* silicon(IV) oxide (C2/c), -1.5% uniaxial strain along [010]: MACE-MPA-0+D3(BJ) (machine-learned potential) energy difference ΔE with respect to the unstrained lattice 0.520 meV/atom, stress along the uniaxial loading direction (positive for tension) -0.815 GPa
* Sn2Si3C5 (R3m), +2% biaxial strain in the (10-10) plane: MACE-MPA-0 (machine-learned potential) cell volume per atom 13.1 Å³/atom
* Ni2P2S3Se3 (R3): r2SCAN+rVV10 largest local spin magnetic moment μ_spin 1.322 μB
* AlSbO3 (Pm-3m): revPBE νH 0.251, longitudinal wave speed cL in a polycrystal 7.302 km/s, polycrystalline transverse sound velocity 4.213 km/s, Debye temperature from elastic constants 630.0 K
* WZrS4 (P2221): PBE calculated bandgap 0.00 eV
* VNbO4 (Cmmm), +3% biaxial strain in the (010) plane: PET-OMat-S (machine-learned potential) cell volume per atom 12.1 Å³/atom
* δ-niobium(III) nitride: LDA νH 0.320, longitudinal wave speed cL in a polycrystal 7.963 km/s, polycrystalline transverse sound velocity 4.095 km/s, Debye temperature from elastic constants 626.7 K [experimental value: Poisson's ratio = 0.26 (sound velocity), Debye temperature = 363 K (calorimetric, heat capacity); NbN (hexagonal epsilon-NbN, P63/mmc): longitudinal speed of sound = 8.77 km/s (ceramic, 300 K, ultrasonic interferometry), transverse speed of sound = 4.91 km/s (ceramic, 300 K, ultrasonic interferometry)]
* HfZr2TiN4 (Pmm2): PET-MAD-S 1.6 (machine-learned potential) wavenumber of the lowest-lying optical phonon at the Brillouin zone centre (negative if imaginary) 158.6 1/cm